Calculated properties

According to DFT (PBEsol), In2GaAlO6 (space group Cm) (+4.5% shear strain between [001] and [010]) has a mean nearest-neighbour (NN) spacing of 1.915 Å, a shortest center-to-vertex distance in the Ga coordination polyhedron of 1.927 Å and a longest Ga–X distance (X = first-shell neighbor) of 2.166 Å.
At the revPBE level, MoN2 (space group P63/mmc) shows an atomic volume of 9.6 Å3/atom.
According to DFT (r2SCAN), β′-CuZn (-3.6% biaxial strain in the (110) plane) has an atomic volume of 11.9 Å3/atom. Experimentally, unstrained CuZn (Pm-3m) has a volume of 12.77 Å³/atom (diffraction).
According to DFT (PBE), ordered Mg0.5Zn0.5O (space group R-3m) (R-3m order with 50% unlike pairs) has a unit-cell edge length a of 3.042 Å, a c-axis lattice parameter of 29.62 Å, a volumetric mass density of 5.108 g/cm³ and a mean nearest-neighbour (NN) spacing of 2.134 Å.
At the DFT (PBE) level, a two-dimensional (2D) nanosheet of MoO3 (-1% uniaxial strain in its plane, at right angles to a shortest lattice vector) shows an in-plane strain perpendicular to the loading direction of 0.142 %.
According to DFT (PBE), KInSe2 (space group I-42d) (+2% biaxial strain in the (001) plane, other dimensions held) has a me* of 0.28 m₀.
According to DFT (PBEsol), In2GaAlSbAs3 (space group Pmm2) (+1% uniaxial strain along [010]) has a longest Sb–X distance (X = first-shell neighbor) of 2.772 Å and a strain averaged over the two transverse directions of -0.272 %.
At the DFT (PBEsol) level, ordered W0.6Mo0.4Si2 (space group C2/m) (-1% uniaxial strain along [001]) shows a N(E) within ~0.4 eV of EF of 0.123 states/eV per atom, an E_strained − E_unstrained of 1.840 meV atom⁻¹ and a longitudinal stress in uniaxial tension (+) or compression (−) of -4.311 GPa.
At the rev-vdW-DF2 level, TaWS4 (space group P-6m2) (+1.5% biaxial strain in the (0001) plane) shows an atomic volume of 19.2 Å3/atom.
At the DFT (r2SCAN) level, InGaAl2Sb4 (space group P1) (P1 order with 54% unlike pairs) shows a volumetric mass density of 4.905 g/cm³, a mean nearest-neighbour (NN) spacing of 2.683 Å, a unit-cell edge length a of 7.667 Å, a lattice parameter b of 8.856 Å and a c-axis lattice parameter of 8.859 Å.
At the DFT (r2SCAN) level, rock-salt BaSe (space group Fm-3m) (at 0.5 GPa) shows an atomic volume of 36.4 Å3/atom. Experiment gives BaSe (Fm-3m) at ambient pressure a volume of 35.94 Å³/atom (diffraction).
According to PBE+D3(BJ), Al3Se2S (space group Cm) has a formation energy per atom of -0.74 eV atom⁻¹.
At the vdW-DF-C09 level, CoPt (space group Pm-3m) shows a formation energy per atom of 0.12 eV atom⁻¹. When CoPt (P4/mmm) is measured, the formation enthalpy is -26.8 kJ/mol (ordered).
According to DFT (PBEsol), FeCoSi4 (space group R-3m) has a N(E) within ~0.2 eV of EF of 0.587 states/eV per atom.
At the GW (G0W0@PBE) level, ordered Sn0.5Ge0.5O2 (space group Cmmm) (+1% biaxial strain in the (001) plane, other dimensions held) shows a calculated energy band gap of 2.35 eV.
According to LAK, ZrWO5 (space group I4mm) (remark: doubtful) has an orientationally averaged effective hole mass (harmonic average) of 1.610 m₀.
At the hybrid DFT (HSE06) level, Sn3S2Se4 (space group P3m1) shows a calculated energy band gap of 1.33 eV.
According to DFT (PBEsol), ordered Ta0.5Nb0.5N (space group P-6) has a unit-cell edge length a of 5.190 Å, a c-axis lattice parameter of 5.785 Å, a volumetric mass density of 11.14 g/cm³ and a mean nearest-neighbour (NN) spacing of 2.073 Å.
At the DFT (PBEsol) level, Cu2AlGaO4 (space group P-3m1) (at 3 GPa) shows a unit-cell edge length a of 2.890 Å, a c-axis lattice parameter of 11.34 Å, a volumetric mass density of 5.827 g/cm³, a mean nearest-neighbour (NN) spacing of 1.867 Å and an Al-site bond length averaged over the 6 nearest neighbours of 1.919 Å.
According to DFT (PBE), Pd2Na (space group P63/mmc) (-2.4% biaxial strain in the (0001) plane) has a N(E) within ~0.4 eV of EF of 0.600 states/eV per atom, an E_strained − E_unstrained of 12.57 meV atom⁻¹ and an average in-plane stress (σxx + σyy)/2 (tensile > 0) of -4.648 GPa.
According to DFT (r2SCAN), IrCu3Al8 (space group C222) (+1.5% biaxial strain in the (010) plane) (remark: doubtful) has an E_strained − E_unstrained of 4.522 meV atom⁻¹.
At the SevenNet-0 (machine-learned potential) level, PbCaV2O6 (space group P4/mmm) shows a min. optical phonon freq. at Γ (imag. as negative) of -79.50 1/cm.
At the SevenNet-0 (machine-learned potential) level, Sb (space group P4/mmm) shows an atomic volume of 30.0 Å3/atom. When Sb (R-3m) is measured, the volume is 30.21 Å³/atom (299 K, diffraction).
At the DFT (PBE) level, PdAu4Cu3Sn4 (space group C2/m) (+1.6% uniaxial strain along [010], other dimensions held) shows a N(E) within ~0.4 eV of EF of 0.357 states/eV per atom, an E_strained − E_unstrained of 2.216 meV atom⁻¹ and a longitudinal stress in uniaxial tension (+) or compression (−) of 2.400 GPa.